Simulation summary

| Formula | Symmetry | experiment | Theory | Atomic volume [Å³/atom] |
|---|---|---|---|---|
| Pb₈Se₃S₃ | #12 | - | HSE06 | 29 |
| InGaNAs | #156 | - | SevenNet-0 (machine-learned potential) | 20 |
| Ir2ZnGa | P4/mmm | - | r2SCAN+SOC | 14 |
| L10 VRh | - | volume 13.58 Å³/atom (diffraction) | PBEsol | 13 |
| LiRuO₃ | #62 | - | MACE-MPA-0 (machine-learned potential) | 10 |
| K₃Ba₆BiSb₂O₃ | #12 | - | PBEsol | 30 |
| Zr₂TaSe₅Te | #8 | - | r2SCAN+D3(BJ) | 25 |
| Si3Ge5 | Cm | - | r2SCAN | 22 |
| MnV₅B₈ | #5 | - | r2SCAN | 8 |
| MgCoAs | #62 | - | PET-OMat-S (machine-learned potential) | 15 |
| SrRhBi | P21/m | - | PET-OMat-S (machine-learned potential) | 31 |
| Hf₈NiGe₃ | #89 | - | PBEsol | 18 |